Calculations on Ti<sub>4</sub>HCl (space group P2/m) with revPBE yield an average DOS within approximately ±0.2 eV of the Fermi level of 0.964 states/eV per atom. Calculations on γ-TeO2 (space group P212121) (+1.5% biaxial strain in the (001) plane) with MACE-MPA-0 (machine-learned potential) yield an E<sub>strained</sub> − E<sub>unstrained</sub> of 1.128 meV atom⁻¹ and a mean in-plane stress (negative in compression) of 0.690 GPa. Calculations on chromium disulfide (space group I-42d) with SevenNet-l3i5 (machine-learned potential) (remark: doubtful: it includes the strain energy of another functional's geometry) yield a ΔH<sub>f</sub> of -0.4 eV/atom. Calculations on InGaN2 (space group Pmn21) (+2% uniaxial strain along [010]) with MACE-MPA-0 (machine-learned potential) yield an E<sub>strained</sub> − E<sub>unstrained</sub> of 3.295 meV atom⁻¹ and a tension-positive uniaxial stress of 3.897 GPa. With PBE+U, we obtain for Mg<sub>2</sub>CoO<sub>3</sub> (space group Immm) a unit-cell parameter a of 2.982 Å, a lattice parameter b of 4.329 Å and a lattice constant c of 8.956 Å. With PBE, we obtain for a 2D slab of ZrTi<sub>3</sub>Te<sub>4</sub>P<sub>2</sub> (+4.5% biaxial strain in its plane) an average DOS within approximately ±0.2 eV of the Fermi level of 0.387 states/eV per atom. Calculations on L10 FePt (space group P4/mmm) with SCAN yield an average DOS within approximately ±0.2 eV of the Fermi level of 0.576 states/eV per atom, a ⟨v<sub>F</sub>⟩ of 5.718 10⁵ m/s, a spin polarization P close to the Fermi level of -51.75 % and a largest single-site spin moment (m<sub>max</sub>) of 3.218 Bohr magnetons. In experiments on it, the ordered moment is 2.8 μB (for Fe, by neutron diffraction, on a bulk sample). With PBEsol, we obtain for zinc-blende LiF (space group F-43m) a mean atomic volume of 10 Å³/atom. In the lab, LiF (Fm-3m) shows a volume of 8.17 Å³/atom (diffraction).